Simulation summary

We ran r2SCAN on Sr2CuCl4I2 [I4/mmm] and found that its density is 3.537 g/cm³ and its mean distance to the nearest neighbour is 2.592 Å.

We ran PET-MAD-S 1.6 (machine-learned potential) on HfCuNaN₂ [P-4m2] and found that its bulk modulus is 72 GPa.

We ran r2SCAN on Pb2TiVO6 [P4/mmm] and found that its net moment is 0.1 μB/atom.

When SnGe₃SSe₃ [Pmm2] (-1.5% uniaxial strain along [001]) is calculated with PBEsol, the longest distance from Se to its first shell of neighbours is 3.035 Å.

When AuInO [P-42m] (at 2 GPa) is calculated with PBEsol, the lattice constant a is 4.992 Å, the lattice constant c is 9.204 Å, the density is 9.492 g/cm³, the mean distance to the nearest neighbour is 2.076 Å, the shortest distance from O to its first shell of neighbours is 2.002 Å and the longest distance from O to its first shell of neighbours is 2.173 Å.

When pyrite-type SiO₂ is calculated with PBE, the computed smallest direct gap is 4.389 eV. Experimentally, SiO2 (P42/mnm) has an optical gap of 8.75 eV (single crystal, 290 K, optical absorption threshold).

We ran PBE on CuAgCl₂ [P3m1] (-1.2% biaxial strain in the (0001) plane) and found that its lattice constant a is 3.891 Å, its lattice constant c is 6.997 Å, its density is 4.387 g/cm³, its mean distance to the nearest neighbour is 2.379 Å, its shortest distance from Cl to its first shell of neighbours is 2.295 Å and its longest distance from Cl to its first shell of neighbours is 2.542 Å.

We ran PBE on B2 GaNi [Pm-3m] and found that its density is 8.571 g/cm³, its mean distance to the nearest neighbour is 2.528 Å, its lattice constant a is 2.919 Å and its mean distance from the Ni site to its 8 nearest neighbours is 2.528 Å. Experimentally, it has a = 2.879 Å (β, CsCl type).

We ran HSE06 on Ga₃InN₄ [P3m1] and found that its computed smallest direct gap is 1.714 eV. In experiments on Ga3InN4 (alloy, P63mc), the band gap is 2.55 eV (film, 105 nm, 295 K, optical transmission).

When alpha-NaS [P-62m] (+1.6% biaxial strain in the (0001) plane) is calculated with PBE, the lattice constant a is 7.794 Å, the lattice constant c is 5.356 Å, the density is 1.947 g/cm³, the mean distance to the nearest neighbour is 2.541 Å, the shortest distance from Na to its first shell of neighbours is 2.894 Å and the longest distance from Na to its first shell of neighbours is 2.983 Å. Experimentally, unstrained NaS (α, Na2O2 type, P-62m) has a density of 2.01 g/cm³. Experimentally, unstrained NaS (P-62m) has a = 7.629, c = 5.394 Å (X-ray rotation and powder photographs).

We ran PET-OMat-S (machine-learned potential) on CoYTeSe [P3m1] (remark: doubtful: it relaxed to a cell whose proportions differ from the given one's by over 8%) and found that its elastic constant C11 is 83.56 GPa, its elastic constant C12 is 29.83 GPa, its elastic constant C13 is 40.27 GPa, its elastic constant C33 is 105.7 GPa and its elastic constant C44 is -27.91 GPa.

When NbVN2 [P-6] (-3% biaxial strain in the (0001) plane) is calculated with PBEsol, the strain normal to the (0001) plane is 1.124 %.

When AgLi₄Cl₅ [I4/mmm] is calculated with PBE, the lattice constant a is 3.743 Å, the lattice constant c is 26.56 Å, the density is 2.792 g/cm³ and the mean distance to the nearest neighbour is 2.537 Å.

When Cd₅PbSe₆ [P3m1] (+1.2% biaxial strain in the (0001) plane) is calculated with PET-OMAD-S (machine-learned potential), the volume is 30 Å³/atom.

We ran PBEsol on AlRuLa₂O₆ [P4/mmm] (at 4 GPa) and found that its density of states within about 0.2 eV of the Fermi level is 0.281 states/eV per atom.

When HgZnSSe [R3m] (+1.5% biaxial strain in the (0001) plane) is calculated with PBEsol, the lattice constant a is 4.130 Å, the lattice constant c is 19.73 Å, the density is 6.444 g/cm³, the mean distance to the nearest neighbour is 2.415 Å, the shortest distance from Se to its first shell of neighbours is 2.493 Å and the longest distance from Se to its first shell of neighbours is 2.643 Å.

We ran PBEsol on Sc₂O₃ [R-3c] (at 10 GPa) and found that its computed smallest direct gap is 4.347 eV. Measurements on Sc2O3 (bixbyite, Ia-3) at ambient pressure find a band gap of 6.3 eV.

We ran PBEsol on MgScGaO4 [Imma] (remark: without LO-TO splitting) and found that its top optical phonon is 652 cm-1.

When cubic SrTiO3 [Pm-3m] is calculated with PBEsol, the mean electron mass is 0.54 m_e. In experiments on it, the electron mass is 1.8 mₑ (roughly, a density-of-states mass, at light doping, below 9 K, from the electronic specific heat, on Nb-doped single crystals).

We ran r2SCAN on AlGa₃InSb₅ [Imm2] (remark: doubtful: the gap is so narrow that the bands may be inverted) and found that its hole mass (harmonic mean over directions) is 0.043 m_e.

When GaB5N4P2 [Cm] (at 0.5 GPa) is calculated with PET-OMAD-S+D3(BJ) (machine-learned potential), the volume is 12 Å³/atom.

We ran WC on AlGaN₂ [P4/mmm] (+1.6% biaxial strain in the (001) plane, other dimensions held) (remark: doubtful) and found that its mean in-plane stress, positive in tension is 8.110 GPa.

When GaAlHgSe₄ [I-4] is calculated with PET-MAD-S 1.6 (machine-learned potential) (remark: without LO-TO splitting), the top optical phonon is 366 cm-1.

We ran r2SCAN on CdLa₂GeO₆ [P4/mmm] (remark: doubtful) and found that its density of states within about 0.2 eV of the Fermi level is 0.056 states/eV per atom.

We ran PBE0 on NbOCl₃ [P4₂/mnm] (-3.6% biaxial strain in the (001) plane, other dimensions held) and found that its computed band gap is 4.3 eV.

We ran PET-OMat-S (machine-learned potential) on ZrSe₂ [Fm-3m] and found that its elastic constant C11 is 170.1 GPa, its elastic constant C12 is 32.50 GPa and its elastic constant C44 is -4.23 GPa.

When GaInO₃ [R32] is calculated with HSEsol, the computed smallest direct gap is 3.431 eV. Measurements on GaInO3 (β-Ga2O3 type, C2/m) find a band gap of 3.3 eV (approximate).

When Ti₂ZrHfN₄ [Pmmm] is calculated with r2SCAN, the computed band gap is 0.0 eV.

When ThNi2Ge2 [I4/mmm] (-0.75% biaxial strain in the (001) plane) is calculated with LAK, the density of states within about 0.2 eV of the Fermi level is 0.552 states/eV per atom.

When Mn₂SSe [P2₁/m] is calculated with PBE, the largest spin moment on one atom is 4.146 μB.

When NaLi2CuMoSe4 [P-42m] is calculated with rVV10 (remark: not the ground state; doubtful: it includes the strain energy of another functional's geometry), the energy of formation is -0.6 eV/atom.

When GaB₃N₂P₂ [Cm] (+2% biaxial strain in the (001) plane) is calculated with PBE+D3(BJ) (remark: doubtful), the energy relative to the unstrained cell is 8.419 meV/atom.